vdW-DF predicts that NbCs$_3$O$_4$ in Imm2 (+1.5% biaxial strain in the (001) plane, other dimensions held) has an elastic strain energy of 2.039 meV per atom and a half-trace of the in-plane stress tensor (compression negative) of 0.694 GPa.
r²SCAN predicts that Mn2SiGe in P21 (+1.6% biaxial strain in the (001) plane) has a calculated energy gap of 0.00 eV.
r²SCAN gives Co$_5$NbTi$_4$ in P4/mmm (at 16 GPa) a spin polarisation of the electronic states near the Fermi level of 31.13 %.
MACE-MPA-0 (machine-learned potential) predicts that RbAuS2O8 in P-1 has a ΔH$_f$ of -1.40 eV/atom.
MS2 gives HfTaNbN3 in P3m1 a ΔH$_f$ of -1.24 eV/atom.
r2SCAN+D3(BJ) predicts that PbFCl-type bismuth oxybromide has an electron band mass of 0.37 mₑ.
vdW-DF predicts that C$_6$H$_6$N$_2$OS$_2$ in P2$_1$ (at 2 GPa) has a V/N of 10.9 Å^3/atom. In the lab, C6H6N2OS2 (P21) at ambient pressure shows a volume of 11.79 Å³/atom (203 K, diffraction).
EAM (force field) predicts that Co2Pt2PdNi in P4mm has a G$_{VRH}$ of 61.90 GPa, a polycrystalline Young's modulus (Hill) of 168.8 GPa, an elastic stiffness coefficient c$_{11}$ of 307.0 GPa, an elastic stiffness coefficient c$_{12}$ of 138.7 GPa, an elastic stiffness coefficient c$_{13}$ of 185.1 GPa and an elastic stiffness coefficient c$_{33}$ of 234.2 GPa.
r²SCAN gives Ga$_3$Au$_4$MgCa$_2$ in P$\bar{4}$m2 a V/N of 20.7 Å^3/atom.
HSE gives Sn$_2$Pd$_7$CuAu$_2$ in Cm a DOS near E$_F$ (about ±0.4 eV) of 0.312 states/eV per atom.
LDA predicts that niobium ditelluride (NbTe$_2$) in Fmm2 has a DOS near E$_F$ (about ±0.2 eV) of 0.900 states/eV per atom and an average Fermi velocity of 2.552 10⁵ m/s.
LDA predicts that CuCa$_8$ in Fm$\bar{3}$m (remark: doubtful) has a DOS near E$_F$ (about ±0.2 eV) of 1.271 states/eV per atom.
M08-HX predicts that C$_7$H$_8$S in P2$_1$ (+1.2% biaxial strain in the (010) plane) has a calculated minimum direct band gap of 6.726 eV.
GW (G0W0@r2SCAN) gives ZnCd$_6$MgS$_8$ in P$\bar{4}$2m (at 1 GPa) a calculated minimum direct band gap of 2.689 eV.
r²SCAN predicts that NbMnIn in P63/mmc has a V/N of 17.8 Å^3/atom.
GGA-PBEsol predicts that Ba3As2S8 in P-3m1 (+1.5% biaxial strain in the (0001) plane) has a V/N of 26.4 Å^3/atom.